| formula | space group | theory | remark | volume [A^3/atom] | lab value |
|---|---|---|---|---|---|
| Cu₄Ni₄Pd | #139 | GGA-PBEsol | - | 11.3 | - |
| AlSnTe | C2/m | rVV10 | - | 33.8 | - |
| Cl₆CrLa | #225 | r2SCAN+rVV10 | - | 33.1 | - |
| Al₄Ca₂Pd₅Pt | #65 | GGA-PBEsol | - | 17.4 | - |
| Au₃Cu₄ | #69 | GGA-PBEsol | doubtful: it relaxed to a cell whose proportions differ from the given one's by over 8% | 13.8 | - |
| Au | #12 | GGA-PBEsol | - | 17.0 | Au (Fm-3m): volume = 16.96 Å³/atom (diffraction) |
| RbAgBr3 | I4/m | BEEF-vdW | - | 34.2 | - |
| MgZn2S2Te | Imm2 | GGA-PBEsol | - | 23.1 | - |
| Sr2WO5 | C2 | GGA-PBEsol | - | 17.1 | - |
| N₂NiY₂ | #139 | r2SCAN+rVV10 | - | 14.1 | - |
| rock-salt ClNa | - | LDA | - | 20.7 | volume = 22.43 Å³/atom (298 K, diffraction) |
| LaYMg5Cd | P4/mmm | SevenNet-0 (machine-learned potential) | - | 24.8 | - |
| Hf₃S₂SeTe₃ | #8 | r2SCAN+D3(BJ)-ATM | - | 27.9 | - |
| Ag₅Cu₄ | #164 | SevenNet-0 (machine-learned potential) | - | 15.6 | - |
| CoGe₂Ni₃Si₂Y₂ | #24 | r²SCAN | - | 15.2 | - |
| Na₂PtSe₂ | #36 | GGA-PBEsol | - | 22.3 | - |